Calculated properties

| compound | symmetry | system | functional | result | lab value |
|---|---|---|---|---|---|
| W2MoO9 | P-3m1 | - | DFT-PBE | cell parameter a 5.414 Å; length of lattice vector c 6.629 Å; mass per unit volume 5.996 g/cm^3; average distance from each atom to its closest neighbor 1.912 Å; minimum first-shell distance around W 1.917 Å; longest W–X distance (X = first-shell neighbor) 1.917 Å | - |
| Bi-IV | Cmce | -0.5% biaxial strain in the (100) plane | DFT-PBEsol | cell parameter a 11.41 Å; cell parameter along the b axis 6.630 Å; length of lattice vector c 6.500 Å; mass per unit volume 11.29 g/cm^3; average distance from each atom to its closest neighbor 3.290 Å; minimum first-shell distance around Bi 3.245 Å | Bi (Cmce): a = 4.53, c = 4.87 Å (film, 1 layer, 295 K, STM, on the paper's own axes); unstrained Bi (A7, R-3m): density 9.8 g/cm³ (293 K) |
| Ta5NbC3 | Cm | -2% biaxial strain in the (100) plane | DFT (r2SCAN) | cell parameter a 16.42 Å; cell parameter along the b axis 3.053 Å; length of lattice vector c 4.847 Å; mass per unit volume 14.13 g/cm^3; average distance from each atom to its closest neighbor 2.165 Å; minimum first-shell distance around C 2.160 Å | - |
| Pt-Al compound PtAl4 | Ccce, No. 68 | - | DFT-PBEsol | cell parameter a 5.452 Å; cell parameter along the b axis 11.54 Å; length of lattice vector c 5.531 Å; mass per unit volume 5.786 g/cm^3; average distance from each atom to its closest neighbor 2.537 Å | - |
| ordered Sn0.4Si0.6 | Imm2, No. 44 | -0.5% biaxial strain in the (100) plane | DFT-PBEsol | cell parameter a 4.134 Å; cell parameter along the b axis 20.67 Å; length of lattice vector c 5.870 Å; mass per unit volume 4.259 g/cm^3; average distance from each atom to its closest neighbor 2.449 Å; minimum first-shell distance around Si 2.338 Å | - |
| Bi3Se2Te | P-3m1, No. 164 | -1.5% biaxial strain in the (0001) plane | PBE+D3(BJ) | cell parameter a 4.229 Å; length of lattice vector c 23.27 Å; mass per unit volume 8.410 g/cm^3; average distance from each atom to its closest neighbor 2.958 Å; minimum first-shell distance around Bi 2.872 Å; longest Bi–X distance (X = first-shell neighbor) 3.382 Å | unstrained Bi3Se2Te (telluronevskite, P-3m1): a = 4.264, c = 23.25 Å |
| calcium manganese oxide (CaMn4O8) | R-3m, No. 166 | - | DFT-PBEsol | cell parameter a 5.613 Å; length of lattice vector c 16.65 Å; mass per unit volume 4.254 g/cm^3; average distance from each atom to its closest neighbor 1.946 Å | - |
| lanthanum copper silicide (LaCu2Si2) | I4/mmm, No. 139 | +1.5% uniaxial strain along [110] | DFT (r2SCAN) | cell parameter a 4.172 Å; length of lattice vector c 9.846 Å; mass per unit volume 6.243 g/cm^3; average distance from each atom to its closest neighbor 2.577 Å; minimum first-shell distance around La 3.167 Å; longest La–X distance (X = first-shell neighbor) 3.227 Å | unstrained LaCu2Si2 (ThCr2Si2 type, I4/mmm): a = 4.152, c = 9.932 Å (powder, 300 K, X-ray diffraction) |
| platinum nickel silicide (PtNi3Si4) | Cmc21, No. 36 | -1.6% uniaxial strain along [010] | DFT-PBE | cell parameter a 6.879 Å; cell parameter along the b axis 11.35 Å; length of lattice vector c 5.325 Å; mass per unit volume 7.728 g/cm^3; average distance from each atom to its closest neighbor 2.320 Å; minimum first-shell distance around Ni 2.303 Å | - |
| SiC | P3m1 | - | DFT-PBE | cell parameter a 3.099 Å; length of lattice vector c 12.68 Å; mass per unit volume 3.156 g/cm^3; average distance from each atom to its closest neighbor 1.898 Å; minimum first-shell distance around Si 1.897 Å; longest Si–X distance (X = first-shell neighbor) 1.906 Å | SiC (6H, P63mc): density 3.21 g/cm³ (calculated from cell, X-ray) |
| hafnium oxide (Hf6O) | P-31c, No. 163 | -1% biaxial strain in the (0001) plane | DFT (r2SCAN) | cell parameter a 5.495 Å; length of lattice vector c 10.25 Å; mass per unit volume 13.47 g/cm^3; average distance from each atom to its closest neighbor 2.256 Å; minimum first-shell distance around O 2.256 Å; longest O–X distance (X = first-shell neighbor) 2.256 Å | - |
| ordered In0.5Al0.5P0.5As0.5 | P3m1, No. 156 | - | DFT-PBEsol | cell parameter a 4.064 Å; length of lattice vector c 6.727 Å; mass per unit volume 4.274 g/cm^3; average distance from each atom to its closest neighbor 2.473 Å | - |
| cerium tin sulfide (Ce2SnS5) | Pbam, No. 55 | -0.5% biaxial strain in the (100) plane | DFT (LDA) | cell parameter a 7.491 Å; cell parameter along the b axis 10.91 Å; length of lattice vector c 3.942 Å; mass per unit volume 5.763 g/cm^3; average distance from each atom to its closest neighbor 2.637 Å; minimum first-shell distance around S 2.557 Å | - |
| ZrTi3O8 | P1 | +1% biaxial strain in the (001) plane | DFT-PBE | cell parameter a 3.920 Å; cell parameter along the b axis 5.735 Å; length of lattice vector c 7.657 Å; mass per unit volume 3.991 g/cm^3; average distance from each atom to its closest neighbor 1.930 Å; minimum first-shell distance around O 1.856 Å | - |
| Fe-Ni compound Fe7Ni | C2/m, No. 12 | -1% biaxial strain in the (001) plane | DFT (LDA) | cell parameter a 9.020 Å; cell parameter along the b axis 7.720 Å; length of lattice vector c 2.388 Å; mass per unit volume 9.104 g/cm^3; average distance from each atom to its closest neighbor 2.356 Å; minimum first-shell distance around Ni 2.380 Å | - |
| CrO6Te | P4mm, No. 99 | - | DFT-PBEsol | cell parameter a 5.167 Å; length of lattice vector c 3.860 Å; mass per unit volume 4.441 g/cm^3; average distance from each atom to its closest neighbor 1.765 Å | - |
| barium zirconium titanium oxide (Ba3ZrTi2O9) | Pmm2, No. 25 | at 8 GPa | DFT (r2SCAN) | cell parameter a 4.023 Å; cell parameter along the b axis 11.96 Å; length of lattice vector c 4.060 Å; mass per unit volume 6.315 g/cm^3; average distance from each atom to its closest neighbor 2.111 Å; minimum first-shell distance around Zr 2.012 Å | - |
| hafnium zirconium titanium nitride (Hf2ZrTi3N6) | Cm, No. 8 | -2% biaxial strain in the (001) plane | DFT-PBEsol | cell parameter a 13.24 Å; cell parameter along the b axis 3.042 Å; length of lattice vector c 6.267 Å; mass per unit volume 9.114 g/cm^3; average distance from each atom to its closest neighbor 2.098 Å; minimum first-shell distance around Ti 2.035 Å | - |
| CeFeCoGe2 | I-4m2 | -1% biaxial strain in the (001) plane | DFT-PBEsol | cell parameter a 3.958 Å; length of lattice vector c 9.990 Å; mass per unit volume 8.492 g/cm^3; average distance from each atom to its closest neighbor 2.466 Å; minimum first-shell distance around Ce 3.088 Å; longest Ce–X distance (X = first-shell neighbor) 3.187 Å | - |
| Pb4Te3Se | Pm-3m | - | DFT-PBEsol | cell parameter a 6.351 Å; mass per unit volume 8.367 g/cm^3; average distance from each atom to its closest neighbor 3.175 Å; minimum first-shell distance around Se 3.175 Å; longest Se–X distance (X = first-shell neighbor) 3.175 Å | - |
| rutile chromium dioxide | - | - | DFT (r2SCAN) | cell parameter a 4.418 Å; length of lattice vector c 2.919 Å; mass per unit volume 4.896 g/cm^3; average distance from each atom to its closest neighbor 1.892 Å | a = 4.419, c = 2.912 Å (quoted from Porta et al.), density 4.8 g/cm³ (powder) |
| HfZr3S8 | P-42m | - | DFT-PBE | cell parameter a 6.274 Å; length of lattice vector c 6.285 Å; mass per unit volume 4.757 g/cm^3; average distance from each atom to its closest neighbor 2.544 Å; minimum first-shell distance around S 2.459 Å; longest S–X distance (X = first-shell neighbor) 2.618 Å | - |
| ruthenium dioxide | Pa-3, No. 205 | - | DFT (LDA) | cell parameter a 4.779 Å; mass per unit volume 8.097 g/cm^3; average distance from each atom to its closest neighbor 1.957 Å | a = 4.859 Å (time-of-flight neutron powder diffraction); RuO2 (rutile, P42/mnm): density 6.97 g/cm³ |
| lutetium tantalate | P-4m2, No. 115 | at 3 GPa | DFT-PBE | cell parameter a 3.550 Å; length of lattice vector c 5.280 Å; mass per unit volume 10.48 g/cm^3; average distance from each atom to its closest neighbor 2.075 Å; minimum first-shell distance around Lu 2.133 Å; longest Lu–X distance (X = first-shell neighbor) 2.133 Å | LuTaO4 (phase not stated) at ambient pressure: density 9.75 g/cm³ |